Simulation summary

Compound  Space group  observed  Functional  Cell volume per atom [A^3/atom]
Ta  No. 10  Ta (P-421m): volume 18.41 Å³/atom (diffraction)  DFT (PBEsol)  17.7